Computed values

[rVV10] triclinic C12H14Cl2N2O8 [No. 2], at 1.5 GPa: atomic volume = 9 Å³/atom; vs lab value: C12H14Cl2N2O8 (P-1) at ambient pressure: volume 10.17 Å³/atom (120 K, diffraction)